DFT results

Task: estimate the DFT (PBEsol) result for AgIn (Pm, monoclinic) (biaxial ε∥ = +0.8%, (001) plane).
Answer: computed band gap 0.0 eV

Task: estimate the DFT (PBEsol) result for CaCr2PAs (I4mm, tetragonal).
Answer: computed band gap 0.0 eV

Task: estimate the HSE06@PBE result for Si2CN4 (Aea2) (+2.4% biaxial strain in the (001) plane).
Answer: computed band gap 5.7 eV

Q: What does DFT (PBE) give for NaBiS2 (I41/amd, tetragonal)?
A: The computed band gap is 0.9 eV.
Experiment gives NaBiS2 (alloy, Fm-3m) a band gap of 1.4 eV (nanostructure, optical absorption).